## rutile GeO2
DFT-PBE results
harmonic mean of the directional hole effective masses: 1.340 mₑ

## AlScN2 in P4/mmm, No. 123, +1.2% [110] uniaxial strain
mBJ results
harmonic mean of the directional hole effective masses: 0.383 mₑ

## RbLiS in P4/nmm
DFT-PBEsol results
harmonic mean of the directional hole effective masses: 1.047 mₑ
modulus of rigidity (Hill average): 16.78 GPa
Hill Young's modulus EH: 41.75 GPa
C11: 54.30 GPa
C12: 13.20 GPa

## ZnTe
DFT-PBEsol results
harmonic mean of the directional hole effective masses: 0.182 mₑ
modulus of rigidity (Hill average): 24.19 GPa
Hill Young's modulus EH: 62.61 GPa
C11: 71.63 GPa
C12: 40.26 GPa
experimental value: hole mass 0.6 m_e (zincblende), shear modulus 23 GPa (polycrystal, 298 K), Young's modulus 61.3 GPa (bulk sample, nanoindentation), C11 71.5 GPa (cubic, single crystal, 298 K), C12 40.78 GPa (cubic, single crystal, 298 K, constant E)

## antifluorite Li2Se
DFT-r2SCAN results
harmonic mean of the directional hole effective masses: 0.615 mₑ

## Li2CAs2 in I4/mmm, No. 139
DFT (LDA) results
remark: doubtful
harmonic mean of the directional hole effective masses: 0.198 mₑ

## AlIn2PSb2 in I-4m2, No. 119
rSCAN results
harmonic mean of the directional hole effective masses: 0.125 mₑ

## CsAu3S2 in P-3m1
DFT-PBEsol results
harmonic mean of the directional hole effective masses: 0.425 mₑ
modulus of rigidity (Hill average): 5.50 GPa
Hill Young's modulus EH: 14.28 GPa
C11: 24.72 GPa
C12: 11.67 GPa

## rutile SnO2 in P42/mnm, No. 136
DFT-PBEsol results
harmonic mean of the directional hole effective masses: 1.397 mₑ
modulus of rigidity (Hill average): 88.29 GPa
Hill Young's modulus EH: 229.7 GPa
C11: 230.6 GPa
C12: 163.0 GPa
experimental value: shear modulus 101.8 GPa (single crystal, average of measured elastic constants), Young's modulus 263 GPa (298 K), C11 261.7 GPa (single crystal), C12 177.2 GPa (cassiterite (rutile structure), 298 K)

## c-BAs, -1.5% equibiaxial strain in (001)
PBE+D4 results
harmonic mean of the directional hole effective masses: 0.230 mₑ
strain-induced change in total energy: 6.210 meV atom⁻¹
average in-plane stress (tensile positive): -4.983 GPa

## InGa2P3 in I-4m2
DFT (LDA) results
harmonic mean of the directional hole effective masses: 0.181 mₑ

## AlB2N2P in I-4m2, No. 119, +2.4% equibiaxial strain in (001)
DFT-r2SCAN results
harmonic mean of the directional hole effective masses: 0.404 mₑ

## ferroelectric NbLiO3
GLLB-SC results
remark: doubtful
harmonic mean of the directional hole effective masses: 2.382 mₑ

## In3BP4 in P-43m, No. 215
DFT-PBEsol results
remark: doubtful
harmonic mean of the directional hole effective masses: 0.465 mₑ

## zinc-blende GaN
PBE+D3(BJ) results
harmonic mean of the directional hole effective masses: 0.321 mₑ
experimental value: GaN (wurtzite, P63mc): hole mass 0.8 m_e (approximate)

## Al3GaN4 in I-42m, No. 121, -1.5% equibiaxial strain in (100)
AM05 results
remark: doubtful
harmonic mean of the directional hole effective masses: 0.636 mₑ

## cubic BP, shear strain of +1.12% between the [110] and [001] directions
r2SCAN+D4 results
harmonic mean of the directional hole effective masses: 0.267 mₑ
strain-induced change in total energy: 0.906 meV atom⁻¹
shearing stress: 2.273 GPa

## cubic BN, +3% equibiaxial strain in (110)
DFT-PBE results
harmonic mean of the directional hole effective masses: 0.548 mₑ

## zinc-blende AlP in F-43m, at 2 GPa
DFT-PBEsol results
harmonic mean of the directional hole effective masses: 0.347 mₑ
modulus of rigidity (Hill average): 45.85 GPa
Hill Young's modulus EH: 118.5 GPa
C11: 135.7 GPa
C12: 74.70 GPa

## rock-salt LiBr in Fm-3m
DFT-PBEsol results
harmonic mean of the directional hole effective masses: 1.007 mₑ
modulus of rigidity (Hill average): 19.06 GPa
Hill Young's modulus EH: 46.87 GPa
C11: 52.78 GPa
C12: 17.00 GPa
C44: 19.88 GPa
experimental value: shear modulus 15.02 GPa (NaCl structure, polycrystal, 298 K, Voigt-Reuss-Hill average of single-crystal constants, from single-crystal elastic constants), Young's modulus 37.67 GPa (NaCl structure, polycrystal, 298 K, Voigt-Reuss-Hill average of single-crystal constants, from single-crystal elastic constants), C11 39.4 GPa (rocksalt), C12 18.8 GPa (rock salt, single crystal), C44 19.3 GPa (rocksalt)

## ZnK4AsP in R3m, No. 160
PBE+D3 results
remark: doubtful
harmonic mean of the directional hole effective masses: 2.084 mₑ

## zinc-blende SiGe, +0.5% equibiaxial strain in (001)
DFT-PBEsol results
harmonic mean of the directional hole effective masses: 0.141 mₑ
modulus of rigidity (Hill average): 57.01 GPa
Hill Young's modulus EH: 137.8 GPa
strain-induced change in total energy: 0.482 meV atom⁻¹
average in-plane stress (tensile positive): 0.774 GPa

## hexagonal La2O2S, +2.4% equibiaxial strain in (0001)
DFT-PBEsol results
harmonic mean of the directional hole effective masses: 1.901 mₑ
strain-induced change in total energy: 12.17 meV atom⁻¹
average in-plane stress (tensile positive): 4.071 GPa

## half-Heusler NiTiSi, -1.2% [001] uniaxial strain
DFT-PBEsol results
remark: doubtful
harmonic mean of the directional hole effective masses: 1.051 mₑ

## Na4MgZn3As4 in I-42m
DFT (LDA) results
harmonic mean of the directional hole effective masses: 0.148 mₑ
modulus of rigidity (Hill average): 25.13 GPa
Hill Young's modulus EH: 63.47 GPa
ω_max(Γ) of the simulation cell: 302.2 1/cm
formation energy referenced to the P4/nmm phases of NaMgAs and NaZnAs: -1.500 meV atom⁻¹
Voigt-Reuss-Hill Poisson ratio ν_VRH: 0.263

## InP, under uniaxial strain of -2.25% in the [001] direction, other dimensions fixed
DFT-PBEsol results
harmonic mean of the directional hole effective masses: 0.120 mₑ
strain-induced change in total energy: 3.905 meV atom⁻¹
longitudinal stress in uniaxial tension (+) or compression (−): -2.177 GPa
experimental value: unstrained InP (F-43m): hole mass 0.4 m_e (298 K)

## Co3Li2NaO6 in C2/m, No. 12
DFT-PBEsol results
remark: doubtful
harmonic mean of the directional hole effective masses: 4.631 mₑ

## cristobalite-type BAsO4, pressurized to 9 GPa
MS2 results
harmonic mean of the directional hole effective masses: 2.709 mₑ

## tetragonal WCaO4
DFT-PBEsol results
remark: doubtful
harmonic mean of the directional hole effective masses: 2.080 mₑ

## InScN2 in P4/mmm, No. 123, pressurized to 3 GPa
SCAN results
remark: doubtful
harmonic mean of the directional hole effective masses: 0.511 mₑ

## zinc-blende CdTe in F-43m, +1% biaxial strain in the (001) plane
PBE+D3(BJ) results
harmonic mean of the directional hole effective masses: 0.151 mₑ
experimental value: unstrained CdTe (F-43m): hole mass 0.63 m_e

## ZnSe
DFT-PBE results
harmonic mean of the directional hole effective masses: 0.210 mₑ
experimental value: hole mass 0.6 m_e (zincblende)